r²SCAN+rVV10 run on monoclinic NiCoCs4P4 (space group C2/m) finished: largest site-resolved magnetic moment = 1.07 μB, μ0M = 0.00 T, E(lowest non-FM order) − E(FM) = -19 meV per magnetic atom
HSE06 run on monoclinic CaN (space group C2/m) finished: largest site-resolved magnetic moment = 0.27 μB, μ0M = 0.00 T, E(lowest non-FM order) − E(FM) = -121 meV per magnetic atom
PBE run on grattarolaite (Fe3O7P) finished: largest site-resolved magnetic moment = 3.46 μB, μ0M = 0.00 T, E(lowest non-FM order) − E(FM) = -370 meV per magnetic atom; vs experiment: ordered moment = 4.3 μB (rhombohedral, non-centrosymmetric, powder, for Fe)
r²SCAN+U run on tetragonal CrNa2KO4 (space group I-42m) finished: largest site-resolved magnetic moment = 0.78 μB, μ0M = 0.00 T, E(lowest non-FM order) − E(FM) = -1 meV per magnetic atom
r²SCAN+U run on KNiFeF6 (space group P312) (remark: the magnetic order is undecided) finished: largest site-resolved magnetic moment = 4.09 μB, μ0M = 0.25 T, E(lowest non-FM order) − E(FM) = -1 meV per magnetic atom
PBE run on Cr3Co4N2 (space group P63/mmc) finished: largest site-resolved magnetic moment = 1.72 μB, μ0M = 0.68 T, absolute spin polarisation at the Fermi level = 2 %, E(lowest non-FM order) − E(FM) = 1 meV per magnetic atom
r²SCAN+U run on monoclinic Ni2Cs7Cl11 (space group C2/m) finished: largest site-resolved magnetic moment = 1.67 μB, μ0M = 0.00 T, E(lowest non-FM order) − E(FM) = -3.9 meV per magnetic atom
r²SCAN run on orthorhombic Mn3CdS4 (space group Cmmm) finished: largest site-resolved magnetic moment = 4.36 μB, μ0M = 0.00 T, E(lowest non-FM order) − E(FM) = -66 meV per magnetic atom
r²SCAN run on hexagonal Ga6Co5Sr (space group P6/mmm) finished: largest site-resolved magnetic moment = 1.87 μB, μ0M = 0.00 T, absolute spin polarisation at the Fermi level = 0.0 %, E(lowest non-FM order) − E(FM) = -20 meV per magnetic atom
r²SCAN run on monoclinic ordered CrTa0.5Nb0.5O4 (space group P2) finished: largest site-resolved magnetic moment = 2.39 μB, μ0M = 0.00 T, E(lowest non-FM order) − E(FM) = -11 meV per magnetic atom
r²SCAN run on orthorhombic FeMnRb3Se4 (space group Cmm2) finished: largest site-resolved magnetic moment = 3.94 μB, μ0M = 0.00 T, E(lowest non-FM order) − E(FM) = -408 meV per magnetic atom
r²SCAN run on Li6MnFe8O16 (space group P1) finished: largest site-resolved magnetic moment = 3.87 μB, μ0M = 0.16 T, E(lowest non-FM order) − E(FM) = -380 meV per magnetic atom